crystal, space group, system, functional, remark, net magnetization [μB per atom], experiment
CsCoMo2O8, P-1, -, PBE+U, -, 0.00, -
VMoSe5, Pm, under an applied pressure of 2.5 GPa, DFT (PBE), -, 0.16, -
Fe8Ni15C6, Fm-3m, -, DFT (PBE), -, 0.65, -
CuFeSeTe, Pmm2, +1.6% (001) biaxial strain, rev-vdW-DF2, -, 0.00, -
MnNi3, Pm-3m, -, DFT-LDA, -, 1.03, saturation moment per atom = 1.02 μB (atomically ordered)
V3ReS8, Pmm2, -, r2SCAN+D3(BJ), -, 0.16, -
MnPtNi2, Pmmm, -, DFT (PBEsol), not the ground state; doubtful, 0.97, -
MnFe2Si, Fm-3m, -, DFT (PBE), -, 0.75, saturation moment per atom = 0.525 μB (magnetization)
CdMnTe2, Cm, -1.5% axial strain in the [100] direction, DFT (PBE), -, 0.00, -
NdVO3, Pm-3m, under an applied pressure of 6 GPa, DFT (PBEsol), -, 0.71, -
gamma-Ni, -, -, PW91, -, 0.62, "saturation moment per atom = 0.61 μB (fcc, 298 K)"
CoNi5Al6, P2/m, "-2.4% (001) biaxial strain, out-of-plane dimension fixed", DFT (PBE), -, 0.02, -
β-NiAl, -, at the lattice parameters of NiGa, PBE+rVV10L, -, 0.00, -
W3VS7Se, P3m1, -, optB88-vdW, -, 0.06, -
FeO, Fm-3m, +1% (001) biaxial strain, LAK, -, 2.00, -
FeCo2NiB2, Cm, "+3.6% shear, axes [010] and [100]", DFT (PBEsol), -, 0.61, -
Ba2FeSnO6, P4/mmm, -1.5% axial strain in the [001] direction, DFT (PBEsol), -, 0.35, -
Co6TiSiGe5, P6mm, "uniaxial [0001] strain of +1.5%, laterally clamped", DFT (PBEsol), -, 0.03, -
CaCo2Ge2O8, Cc, -, r2SCAN meta-GGA, -, 0.61, -
CsFeGeO4, P6_3, -, r2SCAN meta-GGA, -, 0.00, -
Mn2PCl, P-6m2, -, PBE+rVV10L, -, 0.00, -
WMoMnB2, Cmmm, -, revPBE, -, 0.43, -
fcc Co, -, moments aligned ferromagnetically, DFT (PBEsol), -, 1.67, "Co (fcc, Fm-3m): saturation moment per atom = 1.7 μB (bulk phase value)"
MnZn4S5, P3m1, -2.4% (11-20) biaxial strain, DFT (PBE), -, 0.50, -